Computed values

[DFT (r2SCAN)] K3TlO2 in Imm2, #44: formation energy = -1.16 eV per atom
[r2SCAN, of the electrons alone, at long wavelengths] PbInCl3 in R3c, #161: birefringence = 0.202, refractive index = 2.194
[DFT (r2SCAN)] SbBO4 in I-4, #82: density = 4.13 g/cm³, energy above competing phases = 151 meV/atom, cohesive energy = 5.08 eV/atom
[DFT (r2SCAN)] LiYZnN2 in P3m1, #156, temperature: 300: lattice thermal conductivity in its best direction at 300 K by the Boltzmann equation in r2SCAN = 10.00 W/(m K), mean lattice thermal conductivity with one isotope of each element at 300 K by the Boltzmann equation in r2SCAN = 10.26 W/(m K), share of the heat-carrying phonons' scattering that is by four-phonon collisions at 300 K by the Boltzmann equation in r2SCAN = 9 %, free path beyond which half of the heat is carried at 300 K by the Boltzmann equation in r2SCAN = 37.4 nm
[DFT (r2SCAN)] strontium azide in Fddd, #70: density = 2.73 g/cm³, energy above competing phases = 44 meV/atom, cohesive energy = 4.59 eV/atom; vs expt.: density 2.73 g/cm³
[hybrid DFT (HSE06)] Cs2AgSb in Cmcm, #63: calculated least direct gap = 1.75 eV
[Boltzmann equation in PET-MAD, on a structure that the potential relaxed and DFT didn't] lithium niobite in P63/mmc, #194, temperature: 300, grain: 20: share of the lattice thermal conductivity that is tunnelling between modes at 300 K by the Boltzmann equation in a learned potential = 1 %, share of the heat-carrying phonons' scattering that is by four-phonon collisions at 300 K by the Boltzmann equation in a learned potential = 12 %, free path beyond which half of the heat is carried at 300 K by the Boltzmann equation in a learned potential = 15.0 nm, mean lattice thermal conductivity in grains of 20 nm at 300 K by the Boltzmann equation in a learned potential = 6.82 W/(m K)
[anisotropic Eliashberg theory in PBEsol] LaTh2 in P-3m1, #164: superconducting temperature by anisotropic Eliashberg theory = 6.1 K
[r2SCAN+D4] CuSc(CN2)2 in R-3m, #166: formation energy = -0.48 eV per atom
[DFT (r2SCAN)] Li3BaCd2P3 in R3m, #160: least direct gap in r2SCAN, from whose bands the model starts = 1.06 eV
[DFT (r2SCAN)] SrHfF6 in Cmme, #67: electronic permittivity by r2SCAN = 2.35
[hybrid DFT (HSE06)] delafossite silver aluminate in R-3m, #166: calculated band gap = 2.80 eV; vs expt.: band gap 3.2 eV (3-layer polytype, powder, diffuse reflectance)
[DFT (r2SCAN)] Sr2Ge2SeS3 in Cc, #9: density = 4.17 g/cm³, energy above competing phases = 37 meV/atom, cohesive energy = 4.21 eV/atom
[HSE06+D3] lithium sodium carbonate in P63/m, #176: calculated band gap = 6.75 eV
[a learned potential, on a structure that the potential relaxed and DFT didn't] AsPO4 in Cc: volume by a learned potential, on a structure that it relaxed and DFT didn't = 12.92 Å³ per atom, formation energy by a learned potential, on a structure that it relaxed and DFT didn't = -1.977 eV per atom, energy above rivals by a learned potential, on a structure that it relaxed and DFT didn't = 23 meV per atom; vs expt.: AsPO4 (Pnma): volume 12.71 Å³/atom (diffraction)
[r2SCAN+U] manganese(III) oxide in C2/c, #15: density = 5.05 g/cm³; vs expt.: Mn2O3 (phase not stated): density 4.8 g/cm³
[r2SCAN+rVV10] TlYSe2 in R3m, #160: formation energy = -1.59 eV per atom
[r2SCAN+rVV10] NaInSnTe4 in I-4: bulk modulus = 18 GPa, shear modulus = 6 GPa, Young's modulus = 15 GPa
[r2SCAN, for the best-conducting or the mean polarisation] Ca5Ga3 in I4/mcm, #140 (remark: above a zero of ε1 at 1.34 eV that is too damped to count): energy of the lowest plasmon for the best-conducting or the mean polarisation = 11.28 eV
[DFT (r2SCAN)] TiGeO3 in R-3, #148: volume = 14.5 Å³ per atom
[r2SCAN+rVV10] K3Ag3Sb2 in R-3m, #166: volume = 30.1 Å³ per atom
[r2SCAN+rVV10] PdICl in P21/c, #14: density = 5.46 g/cm³, energy above competing phases = 3 meV/atom, cohesive energy = 2.89 eV/atom
[DFT (r2SCAN)] Na2SiO3 in Cmc21: electronic permittivity by r2SCAN = 2.33
[hybrid DFT (HSE06)] NbS2Cl2 in Cm: calculated least direct gap = 2.09 eV
[hybrid DFT (HSE06)] Cs3BaHTe2 in I4mm: calculated band gap = 2.70 eV
[DFT (PBEsol)] Pd4CdAl3 in Im-3m, #229: magnetic moment = 0.00 μB per atom
[r2SCAN+rVV10] AgTmS2 in I41md, #109: volume = 20.9 Å³ per atom
[vdW-DF3-opt2] TiS2 in R-3m: formation energy = -1.39 eV per atom; vs expt.: TiS2 (hexagonal, P-3m1): formation enthalpy -1.406 eV/atom (298 K)
[r2SCAN+rVV10] Cs3Sn2I2Br5 in I4/mmm, #139: magnetic moment = 0.00 μB per atom
[DFT (LDA)] TaBeB in P-6m2, #187: depth of absorption at 30.4 nm by TDDFT = 9.0 nm, depth of absorption at 58.4 nm by TDDFT = 8.8 nm, reflectance at 30.4 nm by TDDFT = 1.88 %, reflectance at 58.4 nm by TDDFT = 39.8 %
[DFT (r2SCAN)] Cr2CoP3 in P63/mmc, #194: formation energy = -0.40 eV per atom
[DFT (r2SCAN)] Hf3CS2 in R-3m, #166: magnetic moment = 0.00 μB per atom